Computed values

Experiment gives unstrained CdSe (P63mc) a volume of 28.05 Å³/atom (diffraction). We ran r2SCAN on cubic cadmium(II) selenide [F4̄3m] (+1.5% uniaxial strain along [111]) and found that its volume is 29.1 Å³ per atom.